Computed values

We ran B3PW91 on AlN in P42/mnm (+1% biaxial strain in the (110) plane) and found that its calculated smallest direct gap is 5.493 eV. Experimentally, AlN (F-43m) has a smallest direct gap of 5.93 eV (film, spectroscopic ellipsometry).
When AgCuCdSiTe4 in I-4 (-1% biaxial strain in the (110) plane) is calculated with CAM-B3LYP+SOC, the calculated smallest direct gap is 3.262 eV, the energy relative to the unstrained cell is 1.660 meV/atom and the mean in-plane stress, positive in tension is -0.884 GPa.
When zinc-blende CdS ((111) biaxial strain, ε = +2%) is calculated with HSE06, the calculated smallest direct gap is 1.907 eV. Measurements on unstrained CdS (sphalerite, F-43m) find a band gap of 2.4 eV.
We ran HSE12s on tetragonal scheelite LuNbO<sub>4</sub> (+1% biaxial strain parallel to (001), zero out-of-plane strain) and found that its calculated smallest direct gap is 5.692 eV.